Simulation summary

When LiFeSn2O6 in R3, no. 146 (spins up-up-down) is calculated with DFT (r2SCAN), the highest spin magnetic moment among all atomic sites is 4.097 μB and the energy referenced to the calculation started from parallel spins is 0.09 meV per Fe atom.
We ran PBEsol0 on Fr4Mg2TeSe3 in Cm, no. 8 and found that its calculated Eg is 3.17 eV.
When TlPbI3 in Cmcm (+2.4% biaxial strain in the (001) plane) is calculated with DFT (r2SCAN), the V/N is 43.5 Å³/atom. In the lab, unstrained TlPbI3 (Cmcm) shows a volume of 40.81 Å³/atom (diffraction).
When Se2S in P1 (-3.6% biaxial strain in the (001) plane) is calculated with N12-SX, the electron band mass is 0.45 mₑ.
When Sr3As2 in Fdd2 is calculated with DFT (r2SCAN), the transverse acoustic velocity vT in polycrystalline form is 1.922 km s⁻¹ and the θD from elastic constants is 191.9 K.
We ran rVV10 on C8H26Al2N4 in P-1 (+2% biaxial strain in the (001) plane) and found that its electron band mass is 1.25 mₑ.
When Hg2SiSe4 in I-42m is calculated with SG4, the bulk modulus K is 29 GPa.
When PaRu2In in Fm-3m, no. 225 is calculated with PET-MAD-S 1.6 (machine-learned potential) (remark: without LO-TO splitting), the highest phonon wavenumber at q = 0 (without LO–TO splitting) is 164 cm⁻¹.